{"formula": "Au5In5Sn2Bi3", "sg": "R3m", "case": "Pt_Au (next to 3 Bi, 2 In and 3 Sn), Pt doping level: 6.67%", "xc": "r²SCAN", "unit cell dimension a [Å]": 4.690, "lattice parameter c [Å]": 60.49, "⟨d_NN⟩ (dopant site, 8-fold coordination) [Å]": 2.887, "lattice volume change on a per-atom basis [%]": -0.791}
{"formula": "Cs2UI6", "sg": "P-3m1", "xc": "GGA-PBEsol", "unit cell dimension a [Å]": 8.253, "lattice parameter c [Å]": 6.804, "mass per unit volume [g/cm³]": 5.235, "average nearest-neighbor distance ⟨d_NN⟩ [Å]": 3.207, "shortest interatomic distance [Å]": 2.970}
{"formula": "Cu4Zn3", "sg": "I4/mmm", "case": "Ga substituting for Zn (next to 6 Cu and 8 Zn), 1 in 15", "xc": "r²SCAN", "unit cell dimension a [Å]": 2.965, "lattice parameter c [Å]": 19.77, "⟨d_NN⟩ (dopant site, 14-fold coordination) [Å]": 2.745, "lattice volume change on a per-atom basis [%]": 0.387}
{"formula": "CaCu8As4", "sg": "I4/m", "xc": "r²SCAN", "unit cell dimension a [Å]": 10.27, "lattice parameter c [Å]": 3.832}
{"formula": "Ba3SrPt3", "sg": "R-3", "xc": "r²SCAN", "unit cell dimension a [Å]": 9.464, "lattice parameter c [Å]": 18.42}
{"formula": "Pt7Ni4", "sg": "P-1", "xc": "GGA-PBEsol", "unit cell dimension a [Å]": 4.603, "unit-cell parameter b [Å]": 4.662, "lattice parameter c [Å]": 7.074, "mass per unit volume [g/cm³]": 17.84, "average nearest-neighbor distance ⟨d_NN⟩ [Å]": 2.628, "shortest interatomic distance [Å]": 2.613}
{"formula": "Pd3S", "sg": "Cmcm", "xc": "r²SCAN", "unit cell dimension a [Å]": 7.360, "unit-cell parameter b [Å]": 5.351, "lattice parameter c [Å]": 6.410}
{"formula": "Lu2Au2In", "sg": "P4/mbm", "case": "Zn_Au, substituted fraction x = 1/12", "xc": "r²SCAN", "unit cell dimension a [Å]": 7.735, "lattice parameter c [Å]": 3.688, "⟨d_NN⟩ (dopant site, 9-fold coordination) [Å]": 2.942, "lattice volume change on a per-atom basis [%]": -0.170}
{"formula": "In3GaTe4", "sg": "Cmmm", "xc": "r²SCAN", "unit cell dimension a [Å]": 8.690, "unit-cell parameter b [Å]": 12.27, "lattice parameter c [Å]": 4.372}
{"formula": "In3Ga2P4Sb", "sg": "Cm", "xc": "r²SCAN", "unit cell dimension a [Å]": 7.140, "unit-cell parameter b [Å]": 4.141, "lattice parameter c [Å]": 17.21, "mass per unit volume [g/cm³]": 4.808, "average nearest-neighbor distance ⟨d_NN⟩ [Å]": 2.480, "P–neighbour distance averaged over the 4 closest atoms [Å]": 2.496}
{"formula": "SrCaPI", "sg": "R3m", "case": "Y_Ca, substituted fraction x = 1/7", "xc": "r²SCAN", "unit cell dimension a [Å]": 4.392, "lattice parameter c [Å]": 22.83, "⟨d_NN⟩ (dopant site, 3-fold coordination) [Å]": 2.747, "lattice volume change on a per-atom basis [%]": -1.609}
{"formula": "La4InGe", "sg": "P21/m", "xc": "r²SCAN", "unit cell dimension a [Å]": 6.016, "unit-cell parameter b [Å]": 7.128, "lattice parameter c [Å]": 9.053}
{"formula": "Sr2BN2F", "sg": "Pnma", "case": "Al substituting for B, 25% Al", "xc": "HSE", "unit cell dimension a [Å]": 9.789, "unit-cell parameter b [Å]": 3.923, "lattice parameter c [Å]": 10.70, "⟨d_NN⟩ (dopant site, 2-fold coordination) [Å]": 1.716, "lattice volume change on a per-atom basis [%]": 4.148}
{"formula": "CaNi4Ga8", "sg": "C2/m", "case": "Ge_Ga (site 3 of 4), substituted fraction x = 1/16", "xc": "r²SCAN", "unit cell dimension a [Å]": 9.937, "unit-cell parameter b [Å]": 8.495, "lattice parameter c [Å]": 5.120, "⟨d_NN⟩ (dopant site, 10-fold coordination) [Å]": 2.639, "lattice volume change on a per-atom basis [%]": 0.219}
{"formula": "wolframite InTaO4", "case": "H_O (next to 1 In and 2 Ta), H doping level: 6.25%", "xc": "r²SCAN", "unit cell dimension a [Å]": 4.879, "unit-cell parameter b [Å]": 5.799, "lattice parameter c [Å]": 5.171, "⟨d_NN⟩ (dopant site, 3-fold coordination) [Å]": 2.096, "lattice volume change on a per-atom basis [%]": 0.807}
{"formula": "double perovskite NaLa2RuO6", "case": "Rh_Ru, substituted fraction x = 1/4", "xc": "r²SCAN", "remark": "not the ground state; doubtful", "unit cell dimension a [Å]": 5.596, "unit-cell parameter b [Å]": 5.925, "lattice parameter c [Å]": 9.737, "⟨d_NN⟩ (dopant site, 6-fold coordination) [Å]": 1.963, "lattice volume change on a per-atom basis [%]": -0.087}
{"formula": "MgRuIrGe", "sg": "F-43m", "case": "Sn_Mg, substituted fraction x = 1/8", "xc": "r²SCAN", "unit cell dimension a [Å]": 6.084, "⟨d_NN⟩ (dopant site, 8-fold coordination) [Å]": 2.628, "lattice volume change on a per-atom basis [%]": 1.365}
{"formula": "rhombohedral KNbO3", "case": "Ga_Nb, substituted fraction x = 1/9", "xc": "r²SCAN", "unit cell dimension a [Å]": 5.661, "lattice parameter c [Å]": 6.926, "⟨d_NN⟩ (dopant site, 6-fold coordination) [Å]": 2.005, "lattice volume change on a per-atom basis [%]": -1.513}
{"formula": "BaAu2Ga2", "sg": "P4/nmm", "case": "In substituting for Ga (4-fold site), 1 in 16", "xc": "r²SCAN", "unit cell dimension a [Å]": 4.714, "lattice parameter c [Å]": 10.37, "⟨d_NN⟩ (dopant site, 4-fold coordination) [Å]": 2.793, "lattice volume change on a per-atom basis [%]": 0.947}
{"formula": "YbRh6P4", "sg": "P3", "xc": "r²SCAN", "unit cell dimension a [Å]": 6.983, "lattice parameter c [Å]": 3.695, "experiment": "a = 6.971, c = 3.673 Å (single crystal, single-crystal X-ray diffraction)"}
{"formula": "Pd5SnSe", "sg": "P4/mmm", "xc": "r²SCAN", "unit cell dimension a [Å]": 4.094, "lattice parameter c [Å]": 6.969}
{"formula": "Hf6CN5", "sg": "R-3", "case": "P substituting for N (site 1 of 3), 1 in 20", "xc": "r²SCAN", "unit cell dimension a [Å]": 5.512, "lattice parameter c [Å]": 16.45, "⟨d_NN⟩ (dopant site, 6-fold coordination) [Å]": 2.444, "lattice volume change on a per-atom basis [%]": 2.222}
{"formula": "Hf2ZrTi5N8", "sg": "R3m", "case": "W_Ti (site 5 of 5), W doping level: 6.67%", "xc": "r²SCAN", "unit cell dimension a [Å]": 3.088, "lattice parameter c [Å]": 60.24, "⟨d_NN⟩ (dopant site, 6-fold coordination) [Å]": 2.187, "lattice volume change on a per-atom basis [%]": 0.102}
{"formula": "Mn6B2Si", "sg": "Immm", "case": "Ni_Mn (3-fold site), substituted fraction x = 1/24", "xc": "GGA-PBEsol", "remark": "doubtful", "unit cell dimension a [Å]": 6.637, "unit-cell parameter b [Å]": 6.736, "lattice parameter c [Å]": 7.532, "⟨d_NN⟩ (dopant site, 3-fold coordination) [Å]": 2.106, "lattice volume change on a per-atom basis [%]": 0.607}